[PET-OMat-S (machine-learned potential)] ScGaAl2N4 [P3m1]: bulk modulus = 165 GPa
[PET-MAD-S 1.6 (machine-learned potential)] TiIn4N5 [I-4m2, tetragonal]: formation energy = -0.40 eV per atom
[AM05] TaNb2VN4 [P3m1, trigonal]: density of states within about 0.2 eV of the Fermi level = 0.135 states/eV per atom
[DFT-PBEsol] reidite (zirconium silicate), +1.6% biaxial strain in the (001) plane (remark: without LO-TO splitting): highest zone-center phonon frequency = 839 cm⁻¹ [experiment: unstrained ZrSiO4 (I41/a): highest zone-centre phonon = 887 cm⁻¹ (298 K, Raman)]
[DFT (r2SCAN)] HfTiCoNi [Amm2, orthorhombic], on the lattice of HfZrCoNi (remark: without LO-TO splitting): highest zone-center phonon frequency = 211 cm⁻¹
[DFT (r2SCAN)] Be2Zn3Se5 [R3m] (remark: without LO-TO splitting): highest zone-center phonon frequency = 543 cm⁻¹
[PET-OMAD-S (machine-learned potential)] AlGeS2 [R-3m, rhombohedral]: elastic constant C44 = 48.33 GPa, Poisson's ratio (Hill average) = 0.196, longitudinal speed of sound in a polycrystal = 6.387 km/s, transverse speed of sound in a polycrystal = 3.929 km/s, elastic Debye temperature = 479.9 K
[r²SCAN+rVV10] 2H-molybdenum ditelluride [P63/mmc, hexagonal], -1% uniaxial strain along [0001]: computed smallest direct gap = 1.067 eV [experiment: MoTe2 (P63/mmc): smallest direct gap = 1.06 eV (roughly, as the A exciton's energy, at an unstated temperature, by spectroscopic ellipsometry, on exfoliated multilayer flakes)]
[RS-DDH] Ca2SnF8 [C2/m, monoclinic], on the lattice of Sr2SnF8: computed band gap = 10.01 eV
[HSE06+D3] HgAlSI [P3m1]: volume = 30.6 Å³ per atom
[DFT (LDA)] KGaSe2 [C2/c], +1.6% biaxial strain in the (001) plane: energy relative to the unstrained cell = 1.618 meV/atom, mean in-plane stress, positive in tension = 0.553 GPa
[DFT-PBEsol] Sn2GePb5 [P3m1, trigonal]: volume = 37.1 Å³ per atom
[DFT (r2SCAN)] Sn6Si3Ge [R3m], at 4.5 GPa: lowest optical phonon at the zone centre (negative if imaginary) = 28.38 cm⁻¹
[DFT-PBEsol] Sr2AuCu [R3m]: formation energy = -0.37 eV per atom
[PET-OMAD-S+D3(BJ) (machine-learned potential)] sulfur trioxide (SO3) [P21/c, monoclinic], +3% biaxial strain in the (010) plane: volume = 14.1 Å³ per atom [experiment: unstrained SO3 (P21/c): volume = 13.78 Å³/atom (diffraction)]
[AM05] ScRhAu2 [P4/mmm, tetragonal], -3% uniaxial strain along [110] (remark: doubtful): energy relative to the unstrained cell = 9.348 meV/atom
[DFT-PBEsol] TiTaAgAl [Pmmm], on the lattice of TiTaRuAl: density of states within about 0.2 eV of the Fermi level = 0.951 states/eV per atom, mean Fermi velocity = 3.968 10⁵ m/s, Drude plasma energy (mean over directions) = 5.751 eV, resistivity times mean free path, ρλ (mean over directions) = 7.079 10⁻¹⁶ Ω m²
[r²SCAN+D3(BJ)] C6H4ClNO2 [P1, triclinic], at 1 GPa: lowest optical phonon at the zone centre (negative if imaginary) = 77.78 cm⁻¹
[LC-ωPBE] bismuth niobate (BiNbO4) [C2/c, monoclinic], +2% biaxial strain in the (001) plane, other dimensions held: computed smallest direct gap = 9.018 eV, energy relative to the unstrained cell = 10.44 meV/atom, mean in-plane stress, positive in tension = 6.097 GPa [experiment: BiNbO4 (P-1): optical gap = 3.36 eV (at an unstated temperature, by diffuse reflectance, on a polycrystal)]
[DFT (LDA)] LiRhSSe [R3m, rhombohedral]: formation energy = -0.87 eV per atom
[DFT-PBEsol] PtCuAl4 [R-3m]: volume = 16.4 Å³ per atom
[WC] lead orthosilicate (Pb2SiO4) [I4/mmm, tetragonal]: lowest optical phonon at the zone centre (negative if imaginary) = -57.00 cm⁻¹
[hybrid DFT (HSE06)] Sc2Co4BCSi2 [Amm2]: computed band gap = 0.00 eV
[DFT-PBEsol] BeCd3SeTe3 [Cm, monoclinic]: bulk modulus = 46 GPa